Simulation summary

When a tetragonal NbSiAs(100) slab (P4/nmm) (5.3 Å film) is calculated with r2SCAN (remark: doubtful: it includes the strain energy of another functional's geometry), the E_surf is 2.06 J m⁻².
When hexagonal Cr2CO (P-6m2) is calculated with PBE (remark: doubtful), the length of lattice vector a is 2.717 Å, the unit-cell edge length c is 5.318 Å, the mass per unit volume is 6.447 g/cm3, the mean nearest-neighbour (NN) spacing is 2.031 Å and the smallest interatomic separation is 2.004 Å.
We ran PBE+D3(BJ) on a sheet of Pd5AlI2 (I4/mmm) (2 layers) and found that its work function is 4.42 eV.
We ran r2SCAN on a sheet of Bi2OS2 (P4/nmm) (2 layers) (remark: doubtful: the k-points may have missed a band edge, or a crossing of bands) and found that its electron affinity (EA) is 4.25 eV.
When orthorhombic nickel monoboride (Cmcm) is calculated with PBE, the DOS near EF (about ±0.2 eV) is 0.286 states/eV per atom and the average vF is 4.774 10⁵ m/s.
We ran r2SCAN on an alpha-niobium subcarbide(100) slab (Pnma) (21.7 Å film) and found that its E_surf is 3.28 J m⁻².
We ran PET-OMat-S (machine-learned potential) on alpha-quartz germanium oxide and found that its volume is 14.4 Å³ per atom. As measured, it has a volume of 13.54 Å³/atom (298 K, diffraction).
When the V_{P}^0 defect in cubic ordered Al0.75Ga0.25P (P-43m) (32-atom cell, from the pure elements) is calculated with MACE-MPA-0 (machine-learned potential), the energy of formation is 3.22 eV.
When tetragonal Al2NiCo (P4/mmm) is calculated with RPBE, the DOS near EF (about ±0.4 eV) is 0.550 states/eV per atom.
We ran PBE on a cubic ordered Ca0.25Sr0.75(111) slab (Pm-3m) (10.2 Å film) (remark: doubtful) and found that its DOS near EF (about ±0.2 eV) is 1.336 states/eV per atom.
We ran LDA on a B-tantalum(V) oxide(001) slab (5.4 Å film) and found that its computed Eg is 2.60 eV. Experimentally, bulk Ta2O5 (phase not stated) has a band gap of 4.2 eV (300 K).
When As substituting for Si (next to 6 Co, 1 Rh and 6 Si) in RhCo3Si4 (R3) (1 in 16) is calculated with r2SCAN (remark: doubtful: it includes the strain energy of another functional's geometry), the ΔE_sub is 1.44 eV.
We ran PBEsol on a tetragonal Co2Fe3(001) slab (I4/mmm) (7.0 Å film) and found that its E_surf is 2.98 J m⁻².
We ran PBEsol on the (0001) surface of TiTa2 (P-3m1) (11.3 Å film) and found that its DOS near EF (about ±0.2 eV) is 1.555 states/eV per atom.
We ran LDA on rhombohedral GeSb2S2Te2 (R3m) and found that its E_form is -0.19 eV atom⁻¹.
We ran EAM (force field) on Zr4CoAu (I422) and found that its volume is 20.5 Å³ per atom.
We ran HSE06 on the V_{W}^0 defect in trigonal ordered W0.5Mo0.5SSe (P3m1) (24-atom cell) (remark: doubtful: the moment doesn't fit the electron count, so bands are partly filled on this k-mesh) and found that its computed E_LUMO − E_HOMO is 0.000 eV, its total spin moment ms of the cell is 1.5 μB and its highest spin moment of any atom is 0.146 μB.
We ran PBEsol on a monoclinic ordered Sn0.5Ge0.25Si0.25(010) slab (Cm) (11.0 Å film) (remark: doubtful) and found that its DOS near EF (about ±0.2 eV) is 0.359 states/eV per atom.
We ran r2SCAN on delta-tungsten mononitride and found that its electronic density of states at the Fermi level N(EF) is 0.484 states/eV per atom and its average vF is 7.397 10⁵ m/s.
When a hexagonal SnCu3(0001) slab (P63/mmc) (8.4 Å film) is calculated with PBEsol (remark: doubtful: the k-mesh, or the interpolation on it, may be too coarse), the work function is 4.62 eV.
We ran r2SCAN+D3(BJ) on BeBr2 (Ibam) and found that its length of lattice vector a is 5.523 Å, its b-axis length is 10.42 Å and its unit-cell edge length c is 5.521 Å. Experimentally, BeBr2 (Ibam) has a = 5.569, b = 10.405, c = 5.543 Å (diffraction, on the paper's own axes).
We ran PBE on an orthorhombic ordered Ta0.5Nb0.5P(100) slab (Imm2) (6.7 Å film) and found that its work function is 4.67 eV.
When a rhombohedral Al2CS(11-20) slab (R3m) (5.2 Å film) is calculated with PBE, the work function is 4.21 eV.
When the C_{N} defect (next to 1 Mo and 2 W) in triclinic AlMo2WN4 (P1) (1 in 12) is calculated with r2SCAN, the DOS near EF (about ±0.4 eV) is 0.375 states/eV per atom.